Formula  Space group  System  Theory  Computed band-gap energy [eV]  experimental value
wurtzite InN  P63mc  -0.75% biaxial strain in the (0001) plane  LAK  0.24  unstrained InN (P63mc): band gap 0.7 eV (photoluminescence)
monoclinic ScYSi₂O₇  C2  -  GW (G0W0@PBE)  7.61  -